With DFT-PBE, we obtain for SRO (SrRuO3) (Pm-3m) (on the lattice of SrNbO3) a calculated bandgap of 0.00 eV. As measured, unstrained SrRuO3 (Pnma) has a band gap of 0 eV (a metal, no gap).
Calculations on carbon dioxide (CO2) (P6222) with PBEsol+D3 yield a relative total energy (P41212 phase taken as zero) of 264.4 meV/atom.
Calculations on In6Se7 (P21/m) with PET-OMat-S (machine-learned potential) yield a formation energy per atom of -0.49 eV/atom.
Calculations on PbCNi3 (Pm-3m) with MACE-MPA-0 (machine-learned potential) yield a bulk modulus of 154 GPa.
With DFT (r2SCAN), we obtain for CdSnSe2 (P-6m2) (at 6 GPa) an average DOS within approximately ±0.2 eV of the Fermi level of 0.446 states/eV per atom.
Calculations on Mg2ZnO3 (P-3m1) with DFT (LDA) yield a calculated bandgap of 2.96 eV.
With PBE+U, we obtain for GdAgMnO4 (P4/nmm) a total magnetic moment per atom of 1.43 μB per atom.
With DFT-PBE, we obtain for InGa2Al3N6 (Cm) an a of 11.86 Å, a unit cell dimension b of 3.224 Å, a cell length c of 7.695 Å, a crystallographic density Dx of 4.900 g/cm³, an avg. NN distance rNN of 1.932 Å and a β angle of the conventional unit cell of 105.1 °.